First-principles data

SrRu2P2 [I4/mmm]
functional: r²SCAN
unit cell dimension a: 4.031 Å
c: 11.334 Å
expt.: a = 4.033, c = 11.135 Å (diffraction)